Computed values

Crystal & Symmetry & Case & Method & Remark & Result & experimental value \\
\hline
Ge2N2O & Cmc21 & -0.8% biaxial strain in the (001) plane & PET-OMat-S (machine-learned potential) & - & energy relative to the unstrained cell 0.683 meV/atom; mean in-plane stress, positive in tension -0.959 GPa & - \\
BPTe$_4$ & I222 & - & r²SCAN+D3(BJ) & doubtful: it includes the strain energy of another functional's geometry & formation energy 0.3 eV per atom & - \\
NbCoAl2 & P4/mmm & - & PBEsol & - & density of states within about 0.2 eV of the Fermi level 0.779 states/eV per atom; mean Fermi velocity 3.465 10⁵ m/s & - \\
MoSSe & P-6m2 & -2.4% uniaxial strain along [1-100] & GW (G0W0 from PBEsol) & - & theoretical band gap 1.1 eV & MoSSe (P3m1): optical gap = 1.68 eV (film, 1 layer, photoluminescence) \\
chalcopyrite ZnSnP$_2$ & I$\bar{4}$2d & - & PET-MAD-S 1.6 (machine-learned potential) & - & volume 23 Å³ per atom & - \\
AlB2-type TiB2 & P6/mmm & at 16 GPa & PBEsol & - & change in volume -5.325 % & - \\
rutile-type ZnF$_2$ & - & - & PBE & doubtful & hole mass (harmonic mean over directions) 3.362 m_e & - \\
cubic fluorite SnO$_2$ & - & - & LDA & - & Poisson's ratio (Hill average) 0.358 & SnO2 (P42/mnm): Poisson's ratio = 0.29 (single crystal, Voigt-Reuss-Hill average of ultrasonic elastic constants) \\
FeVO$_3$F & Cmc2$_1$ & - & r2SCAN & - & largest spin moment on one atom 4.040 μB & - \\
Pb$_2$CoZnS$_4$ & P4/mmm & - & PBEsol & - & density 5.759 g/cm³; mean distance to the nearest neighbour 2.362 Å; lattice constant a 4.420 Å; lattice constant c 9.841 Å; mean distance from the S site to its first shell of neighbours 2.183 Å & - \\
Cs$_3$MgCl$_5$ & I4/mcm & - & PBE & doubtful & hole mass (harmonic mean over directions) 3.136 m_e & - \\
Hf$_2$ZrSnO$_8$ & P1 & - & PBEsol & doubtful & hole mass (harmonic mean over directions) 2.501 m_e & - \\
Sb$_2$Te$_3$ & R$\bar{3}$m & - & PBE+D4 & - & lowest optical phonon at the zone centre (negative if imaginary) 52.15 cm⁻¹ & - \\
LuFe$_4$P$_{12}$ & Im$\bar{3}$ & - & PBE & doubtful: it includes the strain energy of another functional's geometry & formation energy -0.5 eV per atom & - \\
ordered Sn$_{0.5}$Si$_{0.5}$C & P$\bar{6}$m2 & - & PBE0@PBE & - & theoretical band gap 1.7 eV & - \\
LuScSi$_2$O$_7$ & C2 & - & PBEsol & - & volume 12 Å³ per atom & - \\
NbMoO$_4$ & Cm & - & PBE+D3(BJ) & - & volume 12 Å³ per atom & - \\
Ag$_2$CuSn & P$\bar{6}$m2 & at 8 GPa & r2SCAN & - & theoretical band gap 0.0 eV & - \\
ordered Mg$_{0.25}$Zn$_{0.75}$O & Pmm2 & +1.5% biaxial strain in the (001) plane & rigid-ion Morse (force field) & - & volume 12 Å³ per atom & - \\
Mn3SSe2 & C2/m & +4.5% biaxial strain in the (010) plane & PBEsol & - & net magnetic moment 0.0 μB per atom & - \\
ZrMoCN & P3m1 & - & PET-MAD-S 1.6 (machine-learned potential) & - & shear modulus (Hill average) 166.4 GPa; Young's modulus (Hill average) 406.8 GPa; elastic constant C11 424.7 GPa; elastic constant C12 82.39 GPa; elastic constant C13 172.2 GPa; elastic constant C33 536.0 GPa & - \\
ScIn$_4$GaN$_6$ & P3m1 & +1.5% biaxial strain in the (0001) plane & LDA & - & strain normal to the (0001) plane -1.454 % & - \\
1T-HfSe2 & P-3m1 & +1.6% biaxial strain in the (0001) plane & PET-OMAD-S+D3(BJ) (machine-learned potential) & - & energy relative to the unstrained cell 4.515 meV/atom; mean in-plane stress, positive in tension 1.988 GPa & - \\
ZrTi2N3 & P-3m1 & P3m1 order with 17% unlike pairs & vdW-DF-cx & - & volume 10 Å³ per atom & - \\
La$_2$AlLuO$_6$ & Pm & +1.6% biaxial strain in the (001) plane & PBE & - & theoretical smallest direct gap 3.566 eV & - \\
spinel MgRh2O4 & Fd-3m & - & HSE06@PBE & - & theoretical band gap 2.9 eV & - \\
GaB$_2$Sb$_2$P & Amm2 & - & MACE-MPA-0 (machine-learned potential) & doubtful: it includes the strain energy of another functional's geometry & formation energy 0.4 eV per atom & - \\
NbRh & Pmma & - & PBEsol & - & density of states within about 0.2 eV of the Fermi level 1.011 states/eV per atom; mean Fermi velocity 4.035 10⁵ m/s & - \\
Cd$_2$Zn$_6$S$_5$Se$_3$ & P3m1 & - & PBEsol & - & theoretical smallest direct gap 0.767 eV & - \\
HfZrSn$_2$O$_8$ & Cmm2 & - & PBE & - & volume 13 Å³ per atom & - \\
Co$_3$PdGeSi$_3$ & R3 & - & PBE & - & formation energy -0.4 eV per atom & - \\
FePO$_4$-II & - & spins ferromagnetic & r2SCAN & - & largest spin moment on one atom 4.187 μB & FePO4 (Pnma): ordered moment = 4.15 μB (for Fe, at 2 K, by neutron diffraction, on a powder) \\